BaSrNb2O6 (Fm-3m); isotropic Eliashberg theory in PBEsol; superconducting critical temperature T_c from the isotropic Eliashberg equations 0.0 K
Ca2ZrCu4 intermetallic (R-3m, #166); isotropic Eliashberg theory in PBEsol; superconducting critical temperature T_c from the isotropic Eliashberg equations 0.4 K
lanthanum disilicide (P6/mmm, #191); isotropic Eliashberg theory in PBEsol; superconducting critical temperature T_c from the isotropic Eliashberg equations 10.2 K [experimental value: LaSi2 (I41/amd): superconducting temperature = 2.3 K (from the heat capacity)]
barium gold germanide (BaAu2Ge2) (I4/mmm, #139); isotropic Eliashberg theory in PBEsol; superconducting critical temperature T_c from the isotropic Eliashberg equations 1.8 K
calcium ruthenium copper germanide (Ca2Ru3CuGe4) (P-4m2, #115); isotropic Eliashberg theory in PBEsol; superconducting critical temperature T_c from the isotropic Eliashberg equations 0.2 K
CaNiGeH (P4/nmm); isotropic Eliashberg theory in PBEsol; superconducting critical temperature T_c from the isotropic Eliashberg equations 0.1 K
SrRh3Ga2 intermetallic (P6/mmm, #191); isotropic Eliashberg theory in PBEsol; superconducting critical temperature T_c from the isotropic Eliashberg equations 2.6 K
barium rhodium silicide (BaRhSi) (P4/nmm, #129); isotropic Eliashberg theory in PBEsol; superconducting critical temperature T_c from the isotropic Eliashberg equations 0.0 K
potassium nickel beryllium arsenide (KNi4Be2As2) (P4/mmm, #123); isotropic Eliashberg theory in PBEsol; superconducting critical temperature T_c from the isotropic Eliashberg equations 0.0 K
PtSrGe2As (I4mm, #107); isotropic Eliashberg theory in PBEsol; superconducting critical temperature T_c from the isotropic Eliashberg equations 0.0 K